| formula | symmetry | system | expt. | theory | remark | result |
|---|---|---|---|---|---|---|
| GeW2S6 | P-3m1 | - | - | r²SCAN+rVV10 | - | computed E_gap 0.08 eV |
| Ba2ZnBi2 | Ibam | - | - | DFT-HSE06 | - | computed lowest direct bandgap 0.82 eV |
| ordered Cs0.875Li0.125Pb | C2/c | - | - | r²SCAN+rVV10 | - | cell volume per atom 45.1 Å^3/atom |
| Zn2SiO4 | Fddd | - | Zn2SiO4 (R-3): formation enthalpy -1636.7 kJ/mol (298 K) | DFT-r2SCAN | - | ΔEf -2.17 eV per atom |
| V2O5 | C2/m | - | V2O5 (Pmmn): smallest direct gap 2.3 eV (powder, diffuse reflectance) | r²SCAN+U+rVV10 | - | computed lowest direct bandgap 2.76 eV |
| YI2 | R3m | - | - | DFT-r2SCAN | - | ΔEf -1.49 eV per atom |
| NdTeCl | P4/nmm | - | - | DFT-HSE06 | 4f levels left out | computed lowest direct bandgap 1.00 eV; computed band gap with SOC 0.69 eV |
| MgHgSn2As4 | I-4 | (103) surface plane | - | r²SCAN+rVV10 | - | γ_surf 0.72 J/m^2 |
| Na2MgSiS4 | I-42m | - | - | r²SCAN+rVV10 | - | cell volume per atom 19.8 Å^3/atom |
| ordered Sb2Te0.5Se2.5 | R3m | (11-20) surface plane | - | r²SCAN+rVV10 | - | γ_surf 0.47 J/m^2 |
| Mg4NiSb | Cmce | - | - | DFT-r2SCAN | - | density ρ 3.69 g/cm³; formation energy ΔEcp relative to the most competing phases 116 meV/atom; crystal binding energy relative to isolated atoms 2.50 eV per atom; N(EF) 0.39 per eV per atom |
| Cd5OS4 | I-4m2 | - | - | DFT-r2SCAN | - | modulus of rigidity (G) 16 GPa; modulus of elasticity 45 GPa |